First-principles data

- monoclinic Ge4 Si3 Sn3 (space group Cm), -1% biaxial strain parallel to (001): MACE-MPA-0 (machine-learned potential) mean atomic volume 25.3 Å3/atom
- fcc Ca (space group Fm-3m), uniaxial [001] strain of -2%: RPBE mean atomic volume 44.3 Å3/atom [lab value: unstrained Ca (Fm-3m): volume = 43.93 Å³/atom (298 K, diffraction)]
- orthorhombic Mo3 V1 (space group Cmmm): PET-OMat-S (machine-learned potential) mean atomic volume 15.2 Å3/atom
- hexagonal Cr1 Mo2 N4 Ta1 (space group P-6m2), uniaxial [11-20] strain of -0.75%: DFT-r2SCAN mean atomic volume 9.7 Å3/atom
- monoclinic Ge1 O2 (space group C2): MACE-MPA-0 (machine-learned potential) mean atomic volume 20.2 Å3/atom [lab value: Ge1 O2 (P42/mnm): volume = 9.26 Å³/atom (diffraction)]
- Pd6GeSi2 (space group P-6), at 9 GPa: DFT-PBE mean atomic volume 14.2 Å3/atom
- monoclinic Nb1 O5 Ta1 (space group Pm), uniaxial [001] strain of +2%: PET-OMat-S (machine-learned potential) mean atomic volume 14.3 Å3/atom
- orthorhombic Ag3 Au1 Cu2 Sn2 (space group Amm2): DFT-PBE mean atomic volume 18.2 Å3/atom
- NaNbO3 (space group R3c): MACE-MPA-0+D3(BJ) (machine-learned potential) mean atomic volume 12.3 Å3/atom [lab value: volume = 11.93 Å³/atom (84 K, diffraction)]
- monoclinic Al2 O12 P3 V1 (space group C2): PBE+U mean atomic volume 14.2 Å3/atom
- monoclinic Bi3 Sb1 Te6 (space group Pm): GFN1-xTB (tight binding) mean atomic volume 30.3 Å3/atom
- cubic Eu1 Hf1 K1 Nb1 O6 (space group F-43m): PET-OMat-S (machine-learned potential) mean atomic volume 13.7 Å3/atom
- monoclinic Li1 Sb1 Te2 (space group C2/m): DFT (LDA) mean atomic volume 27.2 Å3/atom
- tetragonal Ag2 Sc2 Sn1 (space group P4/mbm): DFT-PBE mean atomic volume 21.0 Å3/atom
- Sc5In2N7 (space group C2/m): SevenNet-l3i5 (machine-learned potential) mean atomic volume 12.0 Å3/atom
- tetragonal Na2 O12 Sr1 V4 (space group P4/nbm), uniaxial [110] strain of +1.5%: MACE-MPA-0 (machine-learned potential) mean atomic volume 15.8 Å3/atom [lab value: unstrained Na2 O12 Sr1 V4 (P4/nbm): volume = 14.77 Å³/atom (diffraction)]